HfZr3O8 (C222), +3% biaxial strain in the (100) plane | DFT-PBE | computed energy gap 3.91 eV
ordered Cd₀.₅Zn₀.₅O (P3m1) | DFT-HSE06 | computed energy gap 1.47 eV
cubic indium nitride, +3% (111) biaxial strain | DFT-r2SCAN | computed energy gap 0.00 eV; vs experimental value: unstrained InN (zincblende, F-43m): band gap 0.61 eV (direct)
ordered Mg₀.₅Zn₀.₅O (R3̄m), -2% axial strain in the [0001] direction | DFT-r2SCAN | computed energy gap 3.08 eV; vs experimental value: Mg0.5Zn0.5O (alloy): band gap 4.5 eV (film)
Ba₂PbSn₃O₉ (P4/mmm), +2% axial strain in the [100] direction | DFT-PBE | computed energy gap 0.53 eV
ordered W₀.₅Mo₀.₅SSe (P3m1), -2% (0001) biaxial strain | r²SCAN+rVV10 | computed energy gap 0.65 eV; vs experimental value: W0.5Mo0.5SSe (alloy, P63/mmc): optical gap 1.74 eV (nanostructure, UV-Vis absorbance)
Sb₂WO₆ (Aea2), +1% (010) biaxial strain | DFT-PBEsol | computed energy gap 1.17 eV; vs experimental value: Sb2WO6 (P-1): band gap 2.42 eV (nanostructure, UV-vis absorption edge of a suspension)
ordered Cs₀.₅Rb₀.₅PbCl₃ (P4/mmm) | HSE06@PBE | computed energy gap 2.53 eV
SnPb₃Te₄ (Pm3̄m) | PBE+rVV10L (remark: doubtful: so small a gap may close between the k-points) | computed energy gap 0.10 eV
CdIn₄As₄Se (R3m), lattice parameters set to CdIn₄As₄S values | DFT-r2SCAN | computed energy gap 0.21 eV
boron nitride (BN) (F4̄3m) | HSE06@PBE | computed energy gap 5.89 eV; vs experimental value: band gap 6.4 eV (zincblende, 300 K)
FeCoNi (Imm2), +3% axial strain in the [010] direction | DFT (LDA) | computed energy gap 0.00 eV